DFT results

VPt (space group P4/mmm)
functional: optB86b-vdW
density of states within about 0.4 eV of the Fermi level: 0.858 states/eV per atom

A15 Nb3Ge (space group Pm-3n)
functional: MS-B86bl
density of states within about 0.4 eV of the Fermi level: 1.081 states/eV per atom

GaPtCoMn (space group F-43m)
functional: PBEsol
density of states within about 0.4 eV of the Fermi level: 0.355 states/eV per atom
spin polarisation near the Fermi level: 28.77 %
largest spin moment on one atom: 3.366 μB

TaMoC2 (space group P-6m2), 1 + 1 superlattice
functional: MS-PBEl
density of states within about 0.4 eV of the Fermi level: 0.506 states/eV per atom

CuDyOSe (space group P4/nmm)
functional: r2SCAN+SOC
density of states within about 0.4 eV of the Fermi level: 0.580 states/eV per atom
largest spin moment on one atom: 4.711 μB
largest orbital moment on one atom, in size: 0.634 μB

BiNiRhSrSb (space group P4/nmm), 1:1 superlattice
functional: mBEEF
density of states within about 0.4 eV of the Fermi level: 0.620 states/eV per atom

GaIrSi (space group P2/m), 1:1 superlattice
functional: BLYP
density of states within about 0.4 eV of the Fermi level: 0.330 states/eV per atom

PdCd2Cu2Au2 (space group Pmm2), 1 + 1 superlattice
functional: WC
density of states within about 0.4 eV of the Fermi level: 0.317 states/eV per atom

ordered Al0.5Ga0.5Te (space group P4/nmm), 2:2 superlattice
functional: LDA
density of states within about 0.4 eV of the Fermi level: 0.412 states/eV per atom

CoMnGe (space group Pnma)
functional: r2SCAN
density of states within about 0.4 eV of the Fermi level: 0.315 states/eV per atom
spin polarisation near the Fermi level: 13.67 %
largest spin moment on one atom: 3.572 μB
measured: ordered moment = 3.54 μB (for Mn, 1.2 K, neutron powder diffraction)

CsCl-type AlPd
functional: r2SCAN
density of states within about 0.4 eV of the Fermi level: 0.302 states/eV per atom
shear modulus (Hill average): 58.74 GPa
Young's modulus (Hill average): 158.1 GPa
elastic constant C11: 210.9 GPa
elastic constant C12: 150.3 GPa
elastic constant C44: 91.34 GPa

IrCr (space group Pmma)
functional: TM
density of states within about 0.4 eV of the Fermi level: 0.933 states/eV per atom